Calculated properties

wurtzite MgTe, (0001) biaxial strain, ε_∥ = +1.5%, ε_⊥ = 0 / optB88-vdW / lowest optical phonon at the zone centre (negative if imaginary): 43.68 cm⁻¹
HfGeO4 (#88), +1.5% uniaxial strain parallel to [110] / r2SCAN meta-GGA / theoretical band gap: 4.94 eV
ordered Cd0.2Zn0.8S (#160) / HSE06 hybrid DFT / theoretical band gap: 2.81 eV; vs measured: Cd0.2Zn0.8S (alloy, F-43m): band gap = 3.25 eV (film, 190 nm, optical absorption)
polar orthorhombic ZrO2 / DFT (PBEsol) / theoretical band gap: 3.84 eV; vs measured: ZrO2 (phase not stated): band gap = 5.8 eV (gate oxide)
alpha-BeO / DFT-LDA / theoretical band gap: 8.04 eV; vs measured: band gap = 10.5 eV
AlCo8Nb3 (#160) / DFT (PBEsol) / density of states within about 0.4 eV of the Fermi level: 1.407 states/eV per atom / spin polarisation near the Fermi level: -8.32 % / largest spin moment on one atom: 0.244 μB
MoBC (#187) / PET-OMat-S (machine-learned potential) (remark: without LO-TO splitting) / highest zone-center phonon frequency: 1006 cm-1
Ir2RuSc3P3 (#38), (010)-plane biaxial strain: -2% / PET-OMAD-S (machine-learned potential) / volume: 14.3 Å³/atom
Y2La4O9 (#12), (001)-plane biaxial strain: -2.25% / DFT (PBEsol) / volume: 14.5 Å³/atom
ilmenite-type SnMnO3, (0001)-plane biaxial strain: -2.25% / HSE06 hybrid DFT / net magnetic moment: 0.00 μB/atom
AlBN2 (P3m1), +2% biaxial strain in the (0001) plane / DFT (PBEsol) (remark: doubtful) / mean electron effective mass: 0.49 m_e
HfMoO5 (I4mm) / LAK (remark: doubtful: it includes the strain energy of another functional's geometry) / formation energy: -2.74 eV/atom
AlPO4 (#82), (001) biaxial strain, ε_∥ = +2%, ε_⊥ = 0 / r2SCAN meta-GGA / mean distance to the nearest neighbour: 1.562 Å / shortest distance from O to its first shell of neighbours: 1.527 Å / longest distance from O to its first shell of neighbours: 1.527 Å
BSb (F-43m) / DFT (PBE) / mean electron effective mass: 0.32 m_e
LiNbO2 (P3m1) / SevenNet-l3i5 (machine-learned potential) / volume: 10.6 Å³/atom; vs measured: LiNbO2 (P63/mmc): volume = 9.66 Å³/atom (diffraction)
ordered Sc0.75In0.25N (#12), (001) biaxial strain, ε_∥ = -3%, ε_⊥ = 0 / DFT-LDA / hole mass (harmonic mean over directions): 0.611 m_e